According to DFT (LDA), the Ni2GeSi (010) surface (P2_1/m) (8.4 Å film) has a work function of 4.72 eV. According to rSCAN, the copper (111) surface (Fm-3m) (12.6 Å film) has a work function of 4.97 eV. Experimentally, the (111) surface of Cu (Fm-3m) has a work function of 4.95 eV (fcc, (111) face). According to RPBE, a neutral silicon vacancy defect (v_Si) (site 3 of 3) in a sheet of Si3H (32-atom cell) has a work function of 4.61 eV. According to WC, a film with its surfaces parallel to the (001) planes of nickel monohydride (about 11 Å thick) has a work function of 4.93 eV. According to DFT-PBEsol, the TiW2 (001) surface (Fmmm) (6.7 Å film) has a work function of 5.14 eV. According to DFT-PBE, the Zr2CoP (010) surface (P2_1/m) (5.5 Å film) has a work function of 3.43 eV. According to DFT-PBE, the copper chromium disulfide (11-20) surface (R3m) (3.5 Å film) has a work function of 4.74 eV. At the DFT-PBE level, an indium dopant on a tungsten site (In_W) in a sheet of tungsten(IV) telluride (14.3% In) shows a work function of 4.68 eV. According to DFT (LDA), the HfZr5Au2Ag (100) surface (Fmm2) (9.2 Å film) has a work function of 3.38 eV. According to DFT (LDA), the MgLiSn (110) surface (F-43m) (11.2 Å film) has a work function of 4.05 eV. At the revPBE level, the fcc elemental lithium (001) surface (15.1 Å film) shows a work function of 3.07 eV. Experiment gives Li (phase not stated) a work function of 2.9 eV (polycrystal, flagged as not well substantiated, field emission). At the DFT-r2SCAN level, a film with its surfaces parallel to the (101) planes of Th2Cu (about 9 Å thick) shows a work function of 3.15 eV. At the DFT-PBE level, the TaNbAsP (010) surface (Imm2) (5.1 Å film) shows a work function of 4.49 eV. According to DFT-PBE, the ScHf3 (0001) surface (P6_3/mmc) (10.1 Å film) has a work function of 4.18 eV. According to DFT-PBEsol, the (11-20) surface of δ-WN (P-6m2) (7.2 Å film) has a work function of 4.65 eV. In the lab, WN (phase not stated) shows a work function of 5 eV (capacitor top electrode material). At the revTPSS level, the (110) surface of VFeSb (F-43m) (10.2 Å film) (remark: doubtful) shows a work function of 4.25 eV. According to DFT-PBE, a film with its surfaces parallel to the (110) planes of boron nitride (about 9 Å thick, with Ga for the outermost B) has a work function of 3.11 eV. At the DFT-PBEsol level, the ZrTiSi4 (110) surface (F222) (4.3 Å film) shows a work function of 3.60 eV. At the DFT (LDA) level, a free-standing 2D crystal of manganese selenophosphate (C2/m) (2 layers) shows a work function of 5.01 eV. At the DFT-r2SCAN level, the Au2CuSn3 (10-10) surface (P-3m1) (3.7 Å film) shows a work function of 4.50 eV. At the DFT-PBEsol level, the MoSnSi (0001) surface (P3_212) (7.0 Å film) shows a work function of 4.34 eV. At the DFT (LDA) level, a free-standing 2D crystal of HfTiSe4 (remark: doubtful) shows a work function of 5.55 eV. At the DFT-r2SCAN level, B substituting for C in a sheet of C (12.5% B) shows a work function of 5.56 eV. At the rev-vdW-DF2 level, a free-standing 2D crystal of H2CoO2 (P-3m1) (1 layer) shows a work function of 2.23 eV.